Computed values

antifluorite Li2Se in Fm-3m, at 3 GPa / PBEsol / volume: 16 A^3/atom [observed: Li2Se (Fm-3m) at ambient pressure: volume 18.05 Å³/atom (diffraction)]
ZrVSi2 in P4/mmm, no. 123 / SevenNet-l3i5 (machine-learned potential) / volume: 18 A^3/atom
Be2AlRh3 in P-3m1, no. 164 / PBEsol / volume: 11 A^3/atom
ceria (ceric oxide) / PBEsol / volume: 13 A^3/atom [observed: volume 13.20 Å³/atom (diffraction)]
cubic boron monophosphide, -0.75% uniaxial strain along [111] / r2SCAN / volume: 12 A^3/atom [observed: unstrained BP (F-43m): volume 11.68 Å³/atom (diffraction)]
sphalerite zinc monoselenide, at 2 GPa / PET-OMat-S (machine-learned potential) / volume: 23 A^3/atom [observed: ZnSe (F-43m) at ambient pressure: volume 22.55 Å³/atom (diffraction)]
HfSiC2 in P3m1, no. 156, +1% uniaxial strain along [1-100] / LDA / volume: 13 A^3/atom
SrGaSnH in P3m1, no. 156, +3% uniaxial strain along [0001] / PBEsol / volume: 22 A^3/atom [observed: unstrained SrGaSnH (P3m1): volume 22.59 Å³/atom (diffraction)]
Ti3CdN in Pm-3m / PET-OMat-S (machine-learned potential) / volume: 15 A^3/atom
NbRuPtCu in P4mm / r2SCAN / volume: 15 A^3/atom
PdMg in P4/mmm, no. 123 / SevenNet-0 (machine-learned potential) (remark: doubtful: it relaxed to a cell whose proportions differ from the given one's by over 8%) / volume: 16 A^3/atom [observed: PdMg (Pm-3m): volume 15.19 Å³/atom (diffraction)]
2H-stannic sulfide, +0.5% biaxial strain in the (0001) plane / PBE+D3(BJ) / volume: 23 A^3/atom